First-principles data

Crystal, Space group, System, observed, Functional, Remark, Result
monoclinic Hg6SSe5, Cm, "neutral selenium vacancy (VSe) (site 4 of 5), 24-atom supercell, elemental reference states", -, HSE06, doubtful: it includes the strain energy of another functional's geometry, formation energy 1.3 eV
Pd2PtHf, -, "slab model of the (100) surface, t_film ≈ 10 Å, surface ∥ parent {110}_tet", -, LDA, -, work function 4.4 eV
tetragonal CoRh4V4(001) slab, I4/mmm, 5.5 Å slab, -, PBEsol, -, surface energy 3.0 J/m²
EuIr2Si2, I4/mmm, -, "a = 4.084, c = 10.111 Å (300 K, synchrotron powder diffraction)", PBEsol, -, lattice constant a 4.068 Å; lattice constant c 10.08 Å; density 11.80 g/cm³; mean distance to the nearest neighbour 2.542 Å; shortest distance between two atoms 2.393 Å